First-principles data

Experimentally, KVO3 (Pbcm) has a band gap of 3.1 eV (powder, 295 K, diffuse reflectance). HSE06 gives KVO3 [C2/m] a computed band gap of 4.6 eV.